{"formula": "trigonal Ni2Sn3", "sg": "P-3m1", "case": "cell parameters taken from Ni2In3", "xc": "DFT (PBEsol)", "ρ(300 K) [micro-ohm cm]": 31.3}
{"formula": "orthorhombic CuC2N3", "sg": "Cmcm", "xc": "rev-vdW-DF2", "remark": "without LO-TO splitting", "top zone-centre optical mode [1/cm]": 2375, "measured": "highest zone-centre phonon 2294 cm⁻¹ (powder, Raman and infrared spectroscopy)"}
{"formula": "rhombohedral ordered Zn0.25Cd0.75S0.25Te0.75", "sg": "R3m", "xc": "DFT (PBEsol)", "stiffness matrix element C33 [GPa]": 80.58, "stiffness matrix element C44 [GPa]": 14.17, "Poisson's ratio (Voigt–Reuss–Hill average)": 0.340, "vL (polycrystal) [km/s]": 3.486, "polycrystalline transverse sound velocity [km/s]": 1.717, "elastic Debye temperature θD [K]": 184.5}
{"formula": "orthorhombic Na2Al2Po3Te", "sg": "Fmm2", "xc": "DFT (PBEsol)", "volume per atom [Å³/atom]": 29.7}
{"formula": "CaPdRhGe2", "sg": "I-4m2", "xc": "hybrid DFT (HSE06)", "lowest zone-centre optic mode frequency (negative when imaginary) [1/cm]": 126.2}
{"formula": "SrCaS6", "sg": "P-4", "xc": "optB88-vdW", "mixing energy relative to SrS3 and CaS3 in the P-421m structure [meV per atom]": 1.849}
{"formula": "trigonal Ba2TiMnSe6", "sg": "P-3m1", "case": "+0.75% (0001) biaxial strain", "xc": "DFT (LDA)", "remark": "not the ground state", "N(E) within ~0.2 eV of EF [states/eV per atom]": 0.342, "spin polarisation of the electronic states near the Fermi level [%]": -4.00, "largest local spin magnetic moment μ_spin [Bohr magnetons]": 2.680}
{"formula": "trigonal ZrAg5O3", "sg": "P31m", "xc": "DFT (r2SCAN)", "stiffness matrix element C33 [GPa]": 151.7, "stiffness matrix element C44 [GPa]": 5.25, "Poisson's ratio (Voigt–Reuss–Hill average)": 0.435}